{"compound": "rhombohedral Ac1 Te2 Tl1", "space_group": "R-3m, no. 166", "method": "r2SCAN, of the electrons alone, at long wavelengths", "birefringence": 0.011, "refractive index (RI)": 2.777}
{"compound": "orthorhombic Ba1 Cl1 I1", "space_group": "Pnma, no. 62", "method": "r2SCAN, of the electrons alone", "birefringence": 0.015, "refractive index (RI)": 1.926}
{"compound": "trigonal Br6 Li2 Pd1", "space_group": "P-31m, no. 162", "method": "r2SCAN, of the electrons alone, at long wavelengths", "birefringence": 0.335, "refractive index (RI)": 2.262}
{"compound": "tetragonal Li1 Te2 Tl1", "space_group": "I-42d, no. 122", "method": "r2SCAN, of the electrons alone", "birefringence": 0.115, "refractive index (RI)": 2.952}
{"compound": "RbCl3", "space_group": "Pnma", "method": "r2SCAN, of the electrons alone, at long wavelengths", "birefringence": 0.382, "refractive index (RI)": 1.756}
{"compound": "rhombohedral Ca1 Na4 Sb2", "space_group": "R-3m, no. 166", "method": "r2SCAN, of the electrons alone", "birefringence": 0.068, "refractive index (RI)": 2.785}
{"compound": "KNaTeS2", "space_group": "Cmc21", "method": "r2SCAN, of the electrons alone, at long wavelengths", "birefringence": 0.939, "refractive index (RI)": 2.555}
{"compound": "orthorhombic Ca2 Li1 Lu1 Se4", "space_group": "Cmmm, no. 65", "method": "r2SCAN, of the electrons alone, at long wavelengths", "birefringence": 0.093, "refractive index (RI)": 2.341}
{"compound": "trigonal LiNbO3", "method": "HSE06, of the electrons alone, at long wavelengths", "birefringence": 0.064, "refractive index (RI)": 2.127, "measured": "size of the birefringence = 0.09 (single crystal, at 589 nm), refractive index = 2.272 (single crystal, at 700 nm)"}
{"compound": "triclinic Hg1 O6 V2", "space_group": "P-1, no. 2", "method": "r2SCAN, of the electrons alone, at long wavelengths", "birefringence": 0.411, "refractive index (RI)": 2.223}
{"compound": "monoclinic Be2 F7 K3", "space_group": "C2, no. 5", "method": "r2SCAN, of the electrons alone, at long wavelengths", "birefringence": 0.007, "refractive index (RI)": 1.368}
{"compound": "AuSiP", "space_group": "P63mc", "method": "r2SCAN, of the electrons alone, at long wavelengths", "birefringence": 0.074, "refractive index (RI)": 3.539}
{"compound": "KGeBr3", "space_group": "R3c", "method": "r2SCAN, of the electrons alone, at long wavelengths", "birefringence": 0.024, "refractive index (RI)": 2.053}
{"compound": "tetragonal Ga4 Ge1 S4", "space_group": "I-4, no. 82", "method": "r2SCAN, of the electrons alone, at long wavelengths", "birefringence": 0.031, "refractive index (RI)": 2.654}
{"compound": "orthorhombic F1 O7 Ta3", "space_group": "Cmm2, no. 35", "method": "r2SCAN, of the electrons alone, at long wavelengths", "birefringence": 0.378, "refractive index (RI)": 2.238}
{"compound": "monoclinic Al2 Br1 Cs1 S3", "space_group": "C2, no. 5", "method": "r2SCAN, of the electrons alone, at long wavelengths", "birefringence": 0.130, "refractive index (RI)": 1.778}
{"compound": "cubic Tl2SiF6", "method": "HSE06, of the electrons alone, at long wavelengths", "birefringence": 0.000, "refractive index (RI)": 1.530, "measured": "refractive index = 1.546 (powder, at 589 nm, grain immersion in white light)"}
{"compound": "Ti2O3(C2O4)", "space_group": "P-1", "method": "r2SCAN, of the electrons alone, at long wavelengths", "birefringence": 0.380, "refractive index (RI)": 2.147}
{"compound": "K2PdBr4", "space_group": "P4/mmm", "method": "r2SCAN, of the electrons alone", "birefringence": 0.229, "refractive index (RI)": 1.752}
{"compound": "WOBr3", "space_group": "Immm", "method": "r2SCAN, of the electrons alone, at long wavelengths", "birefringence": 0.583, "refractive index (RI)": 2.541}
{"compound": "elpasolite Rb2KBiF6", "method": "HSE06, of the electrons alone, at long wavelengths", "birefringence": 0.000, "refractive index (RI)": 1.430}
{"compound": "monoclinic Ge2 Hg2 O5", "space_group": "C2, no. 5", "method": "HSE06, of the electrons alone, at long wavelengths", "birefringence": 0.374, "refractive index (RI)": 1.796}
{"compound": "monoclinic F1 Mo1 Na1 O3", "space_group": "C2/m, no. 12", "method": "HSE06, of the electrons alone, at long wavelengths", "birefringence": 0.278, "refractive index (RI)": 1.658}
{"compound": "RbGeI3", "space_group": "Cc", "method": "r2SCAN, of the electrons alone, at long wavelengths", "birefringence": 0.273, "refractive index (RI)": 2.255}